| crystal | symmetry | case | experiment | theory | result |
|---|---|---|---|---|---|
| rhombohedral FeBiO3 | R3c, no. 161 | - | ordered moment = 4.11 μB (rhombohedrally distorted perovskite, single crystal, for Fe) | DFT-r2SCAN | highest spin magnetic moment among all atomic sites 3.747 μ_B |
| PdCoMn2 | P4/mmm, no. 123 | uniaxial strain ε = -1% along [001] | - | DFT-PBEsol | mean transverse strain ε_trans 0.375 % |
| ThCo2 | Fd-3m | - | - | SevenNet-0 (machine-learned potential) | lowest optical phonon frequency at Γ (imaginary shown as negative) 77.38 1/cm |
| SnTi2Ba3O9 | Pmm2, no. 25 | under uniaxial strain of +1.6% in the [100] direction, other dimensions fixed | - | SevenNet-0 (machine-learned potential) | strain energy per atom 2.661 meV per atom; uniaxial stress σ (positive in tension) 3.740 GPa |